With PBEsol, we obtain for Pb5Ge3O8 (Cm) a volume per atom of 17 Å^3/atom.
Calculations on ordered W0.75Mo0.25S1.75Te0.25 (No. 156) with r²SCAN+D3(BJ) yield a volume per atom of 19 Å^3/atom.
Calculations on ordered PdSi2.5Ge0.5P2 (No. 1) (uniaxial [010] strain of -4.5%) with PBEsol yield a volume per atom of 17 Å^3/atom.
Calculations on carbon dioxide (No. 136) (at a pressure of 4 GPa) with r²SCAN+rVV10 yield a volume per atom of 11 Å^3/atom. As measured, CO2 (Pa-3) at ambient pressure has a volume of 14.82 Å³/atom (150 K, diffraction).
With PBEsol, we obtain for Zr6PdSn (P3) a volume per atom of 21 Å^3/atom.
Calculations on L12 Ni3Sn (Pm-3m) (+1.2% uniaxial strain along [001]) with r²SCAN yield a volume per atom of 13 Å^3/atom. Experimentally, unstrained Ni3Sn (Pm-3m) has a volume of 13.03 Å³/atom (diffraction).
With BEEF-vdW, we obtain for niobium diarsenide (No. 12) a volume per atom of 19 Å^3/atom. Measurements on it find a volume of 18.01 Å³/atom (295 K, diffraction).
With r²SCAN, we obtain for MgSnH6 (No. 149) a volume per atom of 10 Å^3/atom.
With r²SCAN, we obtain for Ni2GaS4 (No. 227) a volume per atom of 16 Å^3/atom.
Calculations on GdCoPb5 (No. 123) (+2% (001) biaxial strain) with SevenNet-l3i5 (machine-learned potential) yield a volume per atom of 27 Å^3/atom.
Calculations on Zr2Ni12Si7 (No. 147) (-2.4% (11-20) biaxial strain) with PET-OMAD-S (machine-learned potential) yield a volume per atom of 12 Å^3/atom.
With r²SCAN, we obtain for wolframite-type ScTaO4 (P2/c) (-2.4% uniaxial strain along [010]) a volume per atom of 12 Å^3/atom.